Simulation summary

With DFT-HSE06, we obtain for rhombohedral CaMnF₆ (calcium manganese fluoride) (R3̄) (remark: doubtful: it relaxed to a cell whose proportions differ from the given one's by over 8%) a volume of 15.4 Å³ per atom.

With DFT-r2SCAN, we obtain for rhombohedral MnSb₄Se₈ (R3̄m) an energy of formation of -0.30 eV per atom.

Measurements on unstrained GaTe (monoclinic layered, C2/m) find a band gap of 1.66 eV (photoluminescence). With DFT-HSE06, we obtain for rock-salt GaTe (Fm-3m) (+1.5% uniaxial strain along [001]) a calculated band gap of 0.00 eV.

With r2SCAN+D3(BJ), we obtain for rhombohedral Bi₂GaS₆Sb (R3m) (P = 3 GPa) a volume of 22.2 Å³ per atom.